DFT results

crystal & space group & system & method & calculated band-gap energy [eV] & measured \\
\hline
titanium silicide TiSi & - & thin (100)-oriented layer, thickness: approx. 10 Å & WC & 0.00 & - \\
barium titanium niobium oxide Ba$_3$Ti$_2$NbO$_9$ & P$\bar{3}$m1 & - & RPBE & 0.00 & - \\
Zn2Te3O8 & C2/c & (001) surface, 17.3 Å film & SCAN & 3.65 & bulk Zn2Te3O8 (C2/c): band gap = 3.75 eV (single crystal, optical absorption) \\
Ga3AlO6 & R3 & - & PBE+D3(BJ) & 3.18 & Al0.5Ga1.5O3 (alloy, monoclinic beta, C2/m): band gap = 5.15 eV (film, XPS energy loss onset) \\
sodium titanium tungsten oxide NaTiWO$_4$ & P3m1 & nanosheet, N = 2 layers & DFT (LDA) & 0.00 & - \\
zirconium tin sulfide ZrSn$_2$S$_6$ & C2/m & nanosheet, N = 2 layers & PBE+D3(BJ) & 0.91 & - \\
ordered MgS$_{0.6}$Te$_{0.4}$ & I$\bar{4}$m2 & - & DFT-HSE06 & 2.78 & - \\
ordered Sc$_{0.75}$In$_{0.25}$N(110) surface & P4/mmm & 9.1 Å thick & DFT-PBE & 1.09 & - \\
cesium iodide CsI & - & thin (110)-oriented layer, thickness of about 11 Å, with substitution of the outermost Cs by K & DFT-PBE & 3.30 & - \\
BiSbBr6 & R3 & sheet, 1 layer & DFT (LDA) & 2.46 & - \\
AgSbTe$_2$ & P4/mmm & - & DFT-r2SCAN & 0.00 & AgSbTe2 (alloy, Fm-3m): band gap = 0.3 eV (optical reflectance) \\
AlBAs2 & - & (11-20) film, about 9 Å thick ({110} on the underlying cubic axes), with Sb for the outermost As & DFT-HSE06 & 1.03 & - \\